DFT results

Experiment gives VNaO3 (C2/c) a band gap of 3.1 eV (powder, 295 K, diffuse reflectance). HSE06 predicts that metamunirite (VNaO3) has a calculated least direct gap of 4.70 eV.
HSE06 gives SrBaCs2I6 [P21/c, No. 14] a calculated least direct gap of 5.10 eV.
In experiments on CrO3 (Ama2), the optical gap is 2.0 eV (crystalline). r2SCAN+rVV10 gives CrO3 [Ama2, No. 40] a calculated least direct gap of 2.31 eV.
HSE06 gives cubic SnCsBr3 a calculated least direct gap of 0.68 eV.